cubic LiCu3SiTe4 (P-43m, no. 215) | PBEsol | net moment 0.0 μB per atom
cubic Ba2AlNbO6 (Fm-3m, no. 225), (211) slab | r2SCAN | surface energy 1.2 J/m²
rhombohedral PrMo6S8 (R-3, no. 148) | r2SCAN (remark: 4f moments left out) | net moment 0.0 μB per atom
CsCuTeS3 (P213), (110) surface | r2SCAN+rVV10 | ionization potential 4.4 eV
ramsdellite TiO2 | revTPSS | density 3.84 g/cm³ [experiment: density 3.87 g/cm³ (TiO2-R (ramsdellite))]
monoclinic HfGe2O6 (C2/c, no. 15) | HSE06 | calculated band gap 6.0 eV
monoclinic Mg2MnN2 (C2/m, no. 12) | HSE06 | calculated least direct gap 0.40 eV
monoclinic LiCuSiS3 (Cc, no. 9) | an estimate of the branch point (r2SCAN+rVV10) (remark: by a rule for s and p bands) | height of the branch point above the valence-band top 1.04 eV
TaVAuC (P-3m1) | r2SCAN | bulk modulus 202 GPa
triclinic Sr16PdSn7O32 (P-1, no. 2) | r2SCANh | calculated band gap 3.2 eV
orthorhombic Al2HfO5 (Cmcm, no. 63) | r2SCAN0 | net moment 0.0 μB per atom
La3Sc2Ga3O12 (Ia-3d) | PBEsol | shear modulus 72 GPa | Young's modulus 186 GPa
LiZr3Ni2N (Fd-3m) | PBEsol | shear modulus 69 GPa | Young's modulus 180 GPa
monoclinic RhTiCl6 (C2, no. 5) | r2SCAN+U | net moment 0.0 μB per atom
monoclinic SrNb7Mo2NS17 (Cm, no. 8) | r2SCAN | volume 22 Å³ per atom
Lu4SbAs3 (R-3m), interstitial H | r2SCAN+rVV10 (remark: in a cell of 24 atoms) | binding energy of one added H atom -0.75 eV | volume that one added H atom takes up 2.0 Å³
orthorhombic NaLi5MgTe4 (Cmcm, no. 63) | r2SCAN+rVV10 | volume 26 Å³ per atom
cubic Li3TaO4 (I-43m, no. 217) | HSE06 | net moment 0.0 μB per atom
CaMgHf2O6 (P42/nmc) | r2SCAN | volume 12 Å³ per atom
rhombohedral Ge2TeBr2 (R-3m, no. 166) | rev-vdW-DF2 | net moment 0.0 μB per atom
orthorhombic BeGeN2 (Pmc2_1, no. 26) | HSE06 | calculated least direct gap 4.86 eV | calculated band gap with spin-orbit coupling 4.86 eV | density 4.99 g/cm³ | energy above competing phases -152 meV/atom [experiment: band gap 4.9 eV (powder, diffuse reflectance)]
orthorhombic CoSbS (Pca2_1, no. 29) | r2SCAN+rVV10 | volume 16 Å³ per atom [experiment: CoSbS (Pmn21): volume 17.15 Å³/atom (diffraction)]
NaCaBiWO6 (R3), (01-12) surface | r2SCAN | surface energy 0.6 J/m²
chalcopyrite AgGaTe2 | r2SCAN+rVV10 | volume 30 Å³ per atom [experiment: volume 29.51 Å³/atom (diffraction)]